Calculated properties

Crystal  Symmetry  Case  observed  Functional  Remark  Result
δ-AuSn  -  under +1.5% shear between [0001] and [112̄0]  -  PET-OMat-S (machine-learned potential)  -  lowest optical phonon at the zone centre (negative if imaginary) 43.27 cm⁻¹
orthorhombic C1 Hf2 N2 Ti1  Imm2, orthorhombic  -  -  PBE  -  volume 11.3 Å³/atom
CoNi3Si4  Pm  +2% biaxial strain in the (100) plane  -  LDA  -  density of states within about 0.2 eV of the Fermi level 0.283 states/eV per atom
orthorhombic As1 I1 Pb1 Sr1  Pmm2, orthorhombic  under an applied pressure of 1.5 GPa  -  PBE  -  computed smallest direct gap 1.109 eV
ordered TaWS₂Te₁.₅Se₀.₅  -  nanosheet  -  LDA  doubtful: it includes the strain energy of another functional's geometry  energy of formation -0.65 eV/atom
delafossite AgTaN₂  R3̄m, rhombohedral  biaxially strained by +2% in the (0001) plane  -  PBE  -  mean electron mass 0.38 m_e
tetragonal Hf2 O8 Sc1 Ta1  I4̄, tetragonal  biaxially strained by +3% in the (001) plane  -  PBEsol  -  mean electron mass 1.73 m_e
rhombohedral In1 Sc1 Se2 Te1  R3m, rhombohedral  -  -  PBE+D3(BJ)  -  volume 26.3 Å³/atom
alpha-cristobalite-like CO2  P41212  -3.6% biaxial strain in the (001) plane, other dimensions held  -  PBEsol  -  mean electron mass 0.83 m_e
tetragonal ordered In₀.₈₇₅Al₀.₁₂₅P  P4̄2m, tetragonal  -  -  SCAN  doubtful: it includes the strain energy of another functional's geometry  energy of formation -0.38 eV/atom
tetragonal Au2 Mn1  I4/mmm, tetragonal  biaxially strained by -3% in the (001) plane  unstrained Au2 Mn1 (I4/mmm): ordered moment 3.6 μB (powder, for Mn, 0 K, neutron diffraction)  PBE  -  density of states within about 0.2 eV of the Fermi level 0.285 states/eV per atom; mean Fermi velocity 8.949 10⁵ m/s; spin polarisation near the Fermi level 3.39 %; largest spin moment on one atom 4.285 μB
MgZnSn2O6  Cm  -  -  PBE  -  mean electron mass 0.23 m_e
cubic As1 Au1 Li2  Fm3̄m, cubic  -  -  LDA  -  energy of formation -0.51 eV/atom
tetragonal Al3 Co1  P4/mmm, tetragonal  -  Al3 Co1 (phase not stated): formation enthalpy -36.4 kcal/mol (298 K)  WC  doubtful: it includes the strain energy of another functional's geometry  energy of formation -0.20 eV/atom
orthorhombic Cu1 Ni1  Pmmn, orthorhombic  -  -  RPBE  -  largest spin moment on one atom 0.393 μB
tetragonal ordered Sn₀.₂₅Si₀.₂₅Ge₀.₅  P4̄m2, tetragonal  -  -  r2SCAN+SOC  doubtful: it includes the strain energy of another functional's geometry  energy of formation 0.08 eV/atom
cubic K1 Nb1 O6 Sr1 W1  F4̄3m, cubic  -  -  PET-OMat-S (machine-learned potential)  -  longitudinal speed of sound in a polycrystal 6.335 km/s; transverse speed of sound in a polycrystal 3.089 km/s; elastic Debye temperature 433.6 K
monoclinic Ge4 Ni2 Pd1 Ru1  Pm, monoclinic  biaxially strained by -2.25% in the (001) plane  -  r²SCAN  -  density of states within about 0.2 eV of the Fermi level 0.296 states/eV per atom; energy relative to the unstrained cell 11.37 meV/atom; mean in-plane stress, positive in tension -5.691 GPa
Cu3Ni  I4/mmm  +2% uniaxial strain along [100]  -  r²SCAN  -  lattice constant c 6.902 Å; density 9.230 g/cm³; mean distance to the nearest neighbour 2.481 Å; shortest distance from Cu to its first shell of neighbours 2.481 Å; longest distance from Cu to its first shell of neighbours 2.550 Å; mean transverse strain -0.775 %
orthorhombic Al1 Ga3 In2 Sb6  Pmm2, orthorhombic  +2.4% equibiaxial strain in (100), other strain components zero  -  PBEsol  doubtful  energy relative to the unstrained cell 11.59 meV/atom
hexagonal ordered TiW₀.₅Mo₀.₅Te₄  P6̄m2, hexagonal  under uniaxial strain of +1.6% in the [11̄00] direction  -  rev-vdW-DF2  -  density of states within about 0.4 eV of the Fermi level 0.412 states/eV per atom; energy relative to the unstrained cell 1.645 meV/atom; uniaxial stress, positive in tension 1.359 GPa
orthorhombic Ba1 Ge1 O3  Amm2, orthorhombic  -  -  MACE-MPA-0 (machine-learned potential)  -  lowest optical phonon at the zone centre (negative if imaginary) 100.4 cm⁻¹
rhombohedral Co3 Pd1 Si4  R3, rhombohedral  biaxially strained by -1% in the (101̄0) plane  -  PBE  -  density of states within about 0.2 eV of the Fermi level 0.416 states/eV per atom
cubic ordered ZnTe₀.₂₅Se₀.₇₅  P4̄3m, cubic  under an applied pressure of 4 GPa  -  r2SCAN+D3(BJ)  -  volume 22.3 Å³/atom